The (101̄1) face of Mg₂YAs₂ (P3̄m1) (13.1 Å thin film) was studied in hybrid DFT (HSE06), where its calculated band gap equals 0.0 eV. BiO₂ (Pnna) was studied in hybrid DFT (HSE06), where its calculated widest gap near the Fermi level equals 2.205 eV and its calculated gap between filled and empty levels equals 2.205 eV. As measured, BiO2 (C2/c) has an optical gap of 2.0 eV (at an unstated temperature). Germanium incorporated on the antimony sublattice in BiSbAs₂ (R3m) (1 in every 7 substituted) was studied in vdW-DF2, where its substitution energy equals 0.1 eV. A neutral oxygen interstitial in CdGa₄O₇ (C2/c) (supercell size: 24 atoms, reference: pure elements) was studied in r2SCAN+D3(BJ)-ATM, where its formation energy equals 1.7 eV. BaPbF₆ (R3̄m) was studied in PBE0-1/3, where its calculated widest gap near the Fermi level equals 7.347 eV and its calculated gap between filled and empty levels equals 7.347 eV. Within WC, a neutral tellurium-site vacancy (site 3 of 5) in La₄SbTe₇ (P4̄m2) (24-atom host supercell) is found to have a density of states within about 0.4 eV of the Fermi level of 0.180 states/eV per atom. Within MS1, a 2D sheet of GeP (R3̄m) (1-layer-thick film) is found to have an ionization energy of 6.0 eV. Within DFT (LDA), neutral carbon at an interstitial site in ScCu₂Zn₁₀ (P1̄) (26-atom host supercell) is found to have a density of states within about 0.4 eV of the Fermi level of 0.303 states/eV per atom. Within DFT (LDA), the (001) face of LiCaSb (Pnma) (4.1 Å thin film) is found to have a surface energy of 0.8 J/m2. Within DFT (r2SCAN), the (010) face of TiSn₂ (Fddd) (7.3 Å thin film) is found to have a mean distance to the nearest neighbour of 2.799 Å, a distance between the film's outermost nuclei of 6.094 Å and a shortest distance between two atoms of 2.693 Å. Strontium incorporated on the cesium sublattice in Cs₂HfBrI₅ (I4mm) (1 in every 8 substituted) was studied in DFT (r2SCAN), where its substitution energy equals 0.9 eV. Within optB88-vdW, lead incorporated on the arsenic sublattice in HfTiAsP (P3̄m1) (1 in every 8 substituted) (remark: doubtful: it includes the strain energy of another functional's geometry) is found to have a substitution energy of 2.4 eV. The (110) face of CdGeN₂ (I4̄2d) (3.5 Å thin film) was studied in hybrid DFT (HSE06), where its calculated band gap equals 2.3 eV. S substituting for Se (3-fold site) in AgSe3I (Pmna) (1 in 24) was studied in hybrid DFT (HSE06), where its substitution energy equals 0.2 eV. The (112̄0) face of Ba₂NiCu (R3m) (6.4 Å thin film) was studied in DFT-PBEsol, where its density of states within about 0.2 eV of the Fermi level equals 0.617 states/eV per atom. Within SG4, the (110) face of TaIrGe (F4̄3m) (8.4 Å thin film) (remark: doubtful: it includes the strain energy of another functional's geometry) is found to have a surface energy of 2.7 J/m2. Within DFT (r2SCAN), Pd₂PtSn₄ (C2/m) is found to have a calculated band gap of 0.0 eV. Within hybrid DFT (HSE06), V substituting for Ag in Ag2CdSiS4 (Pmn21) (1 in 8) is found to have a calculated gap between filled and empty levels of 0.236 eV, a net spin moment of the cell of 3.999 μB and a largest spin moment on one atom of 2.901 μB. Within BEEF-vdW, niobium at a substitutional site in hexagonal close-packed Al (doped with 2.08% niobium) (remark: doubtful: the k-mesh, or the interpolation on it, may be too coarse) is found to have a density of states within about 0.4 eV of the Fermi level of 0.414 states/eV per atom. Lithium incorporated on the mercury sublattice in HgAt₂ (P4₂/nmc) (1 in every 8 substituted) was studied in r2SCAN+D4, where its substitution energy equals -1.0 eV. Within EAM (force field), the (110) surface of TiNi2Cu (P4/mmm) (4.3 Å film) is found to have a surface energy of 1.6 J/m2. The (100) face of alpha-Na₂UO₄ (14.2 Å thin film) was studied in hybrid DFT (HSE06), where its electron affinity equals 3.1 eV. Within DFT-PBEsol, CoGaGe (P4/nmm) is found to have a density of states within about 0.4 eV of the Fermi level of 0.473 states/eV per atom, a spin polarisation near the Fermi level of 9.61 % and a largest spin moment on one atom of 0.511 μB. The (100) face of Pd₆ZnSi (I4/mmm) (6.1 Å thin film) was studied in r2SCAN+rVV10 (remark: doubtful: it includes the strain energy of another functional's geometry), where its surface energy equals 1.8 J/m2. Neutral oxygen at an interstitial site in Ca₂Ir₄NiP₃ (P4̄m2) (30-atom host supercell) was studied in DFT (r2SCAN), where its density of states within about 0.4 eV of the Fermi level equals 0.518 states/eV per atom. A neutral Au-on-Y antisite in Mg3Y3Au2Ga (P-62m) (27-atom cell, from the pure elements) was studied in DFT (r2SCAN), where its formation energy equals 1.4 eV. Platinum incorporated on the nickel sublattice in Mg₅Ni (P6̄2m) (1 in every 6 substituted) was studied in PBEsol+SOC, where its density of states within about 0.4 eV of the Fermi level equals 0.427 states/eV per atom. Nickel incorporated on the copper sublattice in Ti₃CuAl₂ (P2/m) (1 in every 4 substituted) was studied in vdW-DF3-opt2, where its density of states within about 0.4 eV of the Fermi level equals 0.992 states/eV per atom. Within DFT (r2SCAN), a neutral K vacancy in TlSe-type KInS2 (I4/mcm) (32-atom cell) is found to have a mean outward shift of the defect site's first shell of neighbours of -0.044 Å and a largest shift of a host atom of 0.447 Å. The (112̄0) face of RuCoNi₂ (R3̄m) (7.6 Å thin film) was studied in mTASK, where its calculated band gap equals 0.0 eV. Within DFT-PBEsol, the (11-20) surface of SrPtAs (P-6m2) (10.6 Å film) is found to have a work function of 3.8 eV. Nb₂Ni (I4/mcm) was studied in DFT-PBEsol, where its volume equals 15 Å³/atom.